[HSE06] YIn(BO₃)₂ (R-3): formation enthalpy = -2.69 eV atom⁻¹
[r²SCAN] hcp platinum, (0001)-oriented surface: vacuum work function = 5.82 eV; vs measured: Pt (phase not stated): work function = 5.7 eV (STM tip)
[r²SCAN+rVV10] Y₃Ge₄SiBr (Pmmn), (001)-oriented surface: γ_surf = 0.22 J/m2
[r²SCAN] Th₂SnS₅ (Pnma): formation enthalpy = -1.70 eV atom⁻¹
[r²SCAN] Ho₃PON₄ (I4/mcm) (remark: 4f moments left out): magnetic moment per atom = 0.00 μB per atom
[r²SCANh] Zn₁₆MoSi₁₅N₃₂ (P1) (remark: the magnetic order is undecided): highest magnetic moment on any atom = 0.96 Bohr magnetons, μ0M = 0.04 T
[r²SCAN+rVV10] BaLa2PdPt2 (P21/m): volume per atom = 26.4 Å³ per atom
[r²SCAN] YCo₂B₂ (I4/mmm): K0 = 155 GPa
[r²SCAN] Zr3CoAs2 (Pnma): formation enthalpy = -0.97 eV atom⁻¹
[HSE06] Cs₂GaAlTe₄ (C2/c): theoretical minimum direct energy gap = 2.41 eV, theoretical SOC-corrected band gap = 2.27 eV
[r²SCAN+rVV10] CsScO2 (P4/nmm): formation enthalpy = -2.96 eV atom⁻¹
[r²SCAN+rVV10] In₃SbTe₄ (R-3m): magnetic moment per atom = 0.00 μB per atom
[GGA-PBEsol] ErMo₁₅C₈ (P1) (remark: 4f moments left out): magnetic moment per atom = 0.00 μB per atom
[r²SCAN] Ba₃CrNb₃₂O₅₆ (P1): volume per atom = 12.5 Å³ per atom
[r²SCAN] TiBeSi (Pnma): magnetic moment per atom = 0.00 μB per atom
[HSE06+D3] Ca₃Cd₇(OH)₁₀Cl₁₀ (P2/m): magnetic moment per atom = 0.00 μB per atom
[GGA-PBEsol] BaSrScGaSnO₃ (P4/nmm), (001)-oriented surface: vacuum work function = 1.23 eV
[r²SCAN] W₂Tc₃ (P4₂/mnm), (201)-oriented surface: γ_surf = 3.33 J/m2
[r²SCAN] Sr₃La₂Pb₃ (P6₃/mcm): magnetic moment per atom = 0.00 μB per atom
[B3LYP] Nb₆As₂S₇ (P-62m): magnetic moment per atom = 0.00 μB per atom
[r²SCAN] Ba₃Y₂Si₃O₁₂ (Ia-3d), (110)-oriented surface: γ_surf = 1.27 J/m2
[r²SCAN+rVV10] Na₂InGaGe₄N₈ (P-4): K0 = 162 GPa
[HSE06] Sr₅CaSi₂O₁₀ (P2₁): formation enthalpy = -3.04 eV atom⁻¹
[GGA-PBEsol] LaNiZn (P-62m), (21-30)-oriented surface, non-spin-polarized: γ_surf = 1.19 J/m2
[r²SCAN+U] BaFeO₃ (R3m): volume per atom = 13.2 Å³ per atom; vs measured: volume = 13.08 Å³/atom (293 K, diffraction)
[r²SCAN+rVV10] InSb₂Se₆ (P-31m), (0001)-oriented surface: γ_surf = 0.16 J/m2
[r²SCAN+U] Ti₅W₇O₂₀(PO₄)₈ (P-1): formation enthalpy = -2.48 eV atom⁻¹
[HSE06] Ba₈SiO₆ (I4/mmm): theoretical minimum direct energy gap = 0.49 eV
[r²SCAN] BiAl₂SbO₆ (P4/m): D_calc = 6.37 g/cm3, E_compound − E_competing phases = 53 meV per atom, cohesive energy = 5.20 eV atom⁻¹
[GGA-PBEsol] K2Mo2O7 (P-1): D_calc = 3.64 g/cm3, E_compound − E_competing phases = -15 meV per atom
[r²SCAN] Sr₂Y₂HfCO₂N₂ (I4/mmm): surface energy γ of the lowest-energy face in its most stable termination = 0.37 J/m2
[r²SCAN+rVV10] Ca2Tl3InN (P3m1) (remark: with spin-orbit coupling): E_compound − E_competing phases = 71 meV per atom